Calculated properties

- NaBHfO$_{4}$ in I$\bar{4}$: DFT (r2SCAN) (remark: without LO-TO splitting) highest Γ-point phonon frequency 946 cm-1
- Zr$_{3}$In$_{2}$Si in P4/mmm, in the Zr$_{3}$In$_{2}$Al lattice: DFT (PBEsol) D(E) averaged from about 0.2 eV below to about 0.2 eV above E$_{F}$ 0.611 states/eV per atom, free-carrier plasma energy averaged over all directions 4.229 eV, in-plane Drude plasma frequency 4.967 eV, intraband plasma frequency ω$_{p}$ (E ∥ c) 2.075 eV, ρ × λ (directional average) 15.25 10⁻¹⁶ Ω m², in-plane ρλ product 11.22 10⁻¹⁶ Ω m²
- ZrTi$_{2}$Pt$_{3}$Si$_{3}$ in P3m1: PBEsol0 theoretical bandgap 2.45 eV
- wurtzite CdS, -1.5% [1$\bar{1}$00] uniaxial strain: DFT (PBEsol) theoretical minimum direct band gap 1.039 eV; vs experiment: unstrained CdS (P63mc): band gap = 2.42 eV (bulk)
- Na$_{2}$H$_{2}$S in C2/c: DFT (r2SCAN) static relative permittivity 7.5
- Ag$_{2}$HgCl$_{2}$Br$_{2}$ in C2, +3.38% [001]/[010] shear strain: DFT (PBEsol) ΔE vs. the undeformed cell 0.507 meV per atom, shearing stress 0.164 GPa
- KRbPdO2 in C2/m: TM formation enthalpy -1.09 eV per atom
- VMoPd in P4/nmm: PET-OMAD-S (machine-learned potential) (remark: without LO-TO splitting) highest Γ-point phonon frequency 261 cm-1
- ZnTaN$_{2}$ in I4$_{1}$/amd: DFT (PBEsol) formation enthalpy -0.58 eV per atom
- MnIrCo4 in F-43m: DFT (PBEsol) min. optical phonon freq. at Γ (imag. as negative) 115.2 cm-1
- Sc10CuAu in I4/mmm: PET-OMat-S (machine-learned potential) G$_{H}$ 23.08 GPa, VRH Young's modulus 60.80 GPa, elastic constant C$_{11}$ 80.94 GPa, elastic constant C$_{12}$ 38.14 GPa, elastic constant C$_{13}$ 49.33 GPa, elastic constant C$_{33}$ 63.73 GPa
- LaCoAl4Ge2 in R-3m: DFT (r2SCAN) formation enthalpy -0.48 eV per atom
- C$_{5}$H$_{3}$ClN$_{2}$O$_{2}$ in P1, external pressure of 4 GPa: HSE06+D3(BJ) mean atomic volume 9.7 Å3/atom; vs experiment: C5H3ClN2O2 (P1) at ambient pressure: volume = 11.50 Å³/atom (100 K, diffraction)
- AgNiP in F-43m: DFT (PBEsol) D(E) averaged from about 0.2 eV below to about 0.2 eV above E$_{F}$ 0.644 states/eV per atom, mean Fermi velocity ⟨v$_{F}$⟩ 5.994 10⁵ m/s, G$_{H}$ 28.12 GPa, VRH Young's modulus 79.12 GPa, elastic constant C$_{11}$ 196.5 GPa, elastic constant C$_{12}$ 113.6 GPa
- RuNi$_{2}$Al$_{3}$ in P4/mmm: WC D(E) averaged from about 0.2 eV below to about 0.2 eV above E$_{F}$ 0.376 states/eV per atom
- KHBr$_{2}$ in R$\bar{3}$m: vdW-DF2 (remark: doubtful: it relaxed to a cell whose proportions differ from the given one's by over 8%) elastic constant C$_{44}$ -1.32 GPa
- ordered AgAlS₀.₅Te₀.₅Se in No. 5: PET-OMAD-S (machine-learned potential) aggregate shear-wave velocity V$_{S}$ 1.943 km s⁻¹, Debye temperature from elastic wave velocities 224.0 K
- Ba$_{3}$IrO$_{6}$ in C2/m: DFT (r2SCAN) (remark: not the ground state) mean atomic volume 16.8 Å3/atom
- Mg$_{5}$STe$_{4}$ in R3m: PBEsol+U hole eff. mass (directional harmonic avg.) 0.461 m₀
- K$_{3}$ZnF$_{6}$ in P$\bar{1}$, biaxially strained by +3% in the (001) plane: SOGGA (remark: doubtful: a missing or small moment may come from starting with too little spin, or none) D(E) averaged from about 0.2 eV below to about 0.2 eV above E$_{F}$ 1.010 states/eV per atom
- KCd$_{2}$InSe$_{4}$ in I$\bar{4}$2m: DFT (PBEsol) (remark: doubtful: it relaxed to a cell whose proportions differ from the given one's by over 8%) mean atomic volume 30.7 Å3/atom
- MnP-type WP, (010) in-plane biaxial strain of +2%, no out-of-plane cell relaxation: DFT (PBEsol) (remark: without LO-TO splitting) highest Γ-point phonon frequency 395 cm-1
- SrCa$_{3}$S$_{4}$ in P4/mmm: DFT (LDA) theoretical minimum direct band gap 2.055 eV
- zircon-type LaVO$_{4}$: PET-OMAD-S (machine-learned potential) mean atomic volume 15.5 Å3/atom; vs experiment: LaVO4 (P21/c): volume = 13.90 Å³/atom (293 K, diffraction)